1. MAX-phase Ti2CGe, under uniaxial strain of +1% in the [0001] direction: DFT (LDA) (remark: doubtful) density of states within about 0.2 eV of the Fermi level 0.415 states/eV per atom
2. ordered Mg0.5Cd0.5Te in P3m1, No. 156, biaxially strained by +0.75% in the (0001) plane: PET-MAD-S 1.6 (machine-learned potential) volume 35 Å³/atom
3. LiYAgP2 in Pmmm: DFT-PBEsol formation energy -0.7 eV/atom
4. TiMg2SiO6 in R3, No. 146, under uniaxial strain of -1% in the [1-100] direction: RPBE hole mass (harmonic mean over directions) 1.716 m_e, energy relative to the unstrained cell 0.836 meV/atom, uniaxial stress, positive in tension -2.674 GPa
5. CeAg2Si2 in I4/mmm: DFT-PBEsol largest spin moment on one atom 0.560 μB [observed: ordered moment 0.93 μB (for Ce)]
6. Ta2SrNaO6 in Cmmm, No. 65, (001) plane strained biaxially by +2%, remaining dimensions unchanged: LAK density of states within about 0.2 eV of the Fermi level 0.188 states/eV per atom, energy relative to the unstrained cell 9.644 meV/atom, mean in-plane stress, positive in tension 6.711 GPa
7. Cd2Si2P3I3 in Cm, at 4 GPa: rev-vdW-DF2 lattice constant a 19.73 Å, lattice constant b 3.667 Å, lattice constant c 6.305 Å, density 5.622 g/cm³, mean distance to the nearest neighbour 2.591 Å, shortest distance from Si to its first shell of neighbours 2.351 Å
8. cesium germanium iodide (CsGeI3) in R3m, No. 160: DFT-PBEsol volume 40 Å³/atom [observed: volume 42.79 Å³/atom (293 K, diffraction)]
9. ordered AlP0.75As0.25 in R3m, No. 160, +4.5% shear, axes [0001] and [11-20]: GW (G0W0 from PBE) calculated band gap 1.9 eV
10. BaZn2Si2 in Imm2: PET-MAD-S 1.6 (machine-learned potential) bulk modulus 59 GPa
11. ordered W0.75Mo0.25Se3 in P4/mmm, No. 123: LAK calculated band gap 0.0 eV
12. α-germanium telluride in R3m, No. 160: PET-MAD-S 1.6 (machine-learned potential) lowest optical phonon at the zone centre (negative if imaginary) 111.2 cm⁻¹
13. CoFe2Mn in Cmmm, No. 65: rVV10 calculated band gap 0.0 eV
14. zinc-blende ZnSe: PBE+D4 formation energy -0.7 eV/atom [observed: formation enthalpy -163 kJ/mol (298 K)]
15. InGaO3 in Cm, -1% uniaxial strain along [010]: DFT-PBE calculated smallest direct gap 1.199 eV [observed: unstrained InGaO3 (β-Ga2O3 type, C2/m): band gap 3.3 eV (approximate)]
16. wurtzite CdSe in P63mc, -1.5% uniaxial strain along [0001]: PBE+D3 energy relative to the unstrained cell 1.189 meV/atom, uniaxial stress, positive in tension -0.769 GPa
17. ordered Sn0.125Si0.875 in P-43m, No. 215, biaxially strained by +1% in the (001) plane: hybrid DFT (HSE06) calculated smallest direct gap 0.707 eV
18. Co2Ni2SiGe in P-6m2, at 2 GPa: DFT-PBE volume 11 Å³/atom
19. ZnCuO2 in P3m1, No. 156: DFT-PBE lowest optical phonon at the zone centre (negative if imaginary) 81.31 cm⁻¹
20. TiPt2CoSi4 in Pm: DFT-PBE density of states within about 0.2 eV of the Fermi level 0.391 states/eV per atom
21. GeSi3O8 in P3, +0.8% uniaxial strain along [0001]: DFT-PBEsol mean transverse strain -0.308 %
22. ScCuRbN2 in P-4m2, No. 115, under uniaxial strain of +2% in the [100] direction: SevenNet-l3i5 (machine-learned potential) volume 19 Å³/atom
23. ordered Ga0.625Al0.375N in Cm, No. 8, Cm atomic arrangement with 50% mixed pairs: HSE06@PBE calculated smallest direct gap 3.768 eV
24. Na2BaSnO4 in P-6m2: DFT-PBEsol (remark: doubtful: it includes the strain energy of another functional's geometry) formation energy -1.8 eV/atom
25. ordered CsPbCl1.5I1.5 in P-4m2, No. 115: DFT-PBE hole mass (harmonic mean over directions) 0.163 m_e
26. Sc2B2SbP3 in Fmm2, No. 42: DFT-PBEsol density 3.732 g/cm³, mean distance to the nearest neighbour 2.151 Å, lattice constant a 6.396 Å, lattice constant b 7.040 Å, lattice constant c 12.90 Å, mean distance from the Sc site to its 4 nearest neighbours 2.663 Å
27. Ba2ZrTiO6 in P4/mmm: DFT-PBE volume 14 Å³/atom
28. BiAg2PO6 in R3, No. 146, under uniaxial strain of +1.2% in the [0001] direction: DFT (LDA) mean transverse strain -0.381 %
29. GaAu2BSi2 in P-6m2, No. 187: DFT (LDA) calculated band gap 0.0 eV
30. Cd4Mg2SeTe5 in Pmm2, No. 25: PET-MAD-S 1.6 (machine-learned potential) bulk modulus 38 GPa
31. dhcp Pd in P63/mmc, +2% biaxial strain in the (0001) plane: PET-OMat-S (machine-learned potential) energy relative to the unstrained cell 8.552 meV/atom, mean in-plane stress, positive in tension 4.222 GPa
32. SnCu2PAs in P4mm, No. 99: DFT-PBE (remark: doubtful) density of states within about 0.2 eV of the Fermi level 0.336 states/eV per atom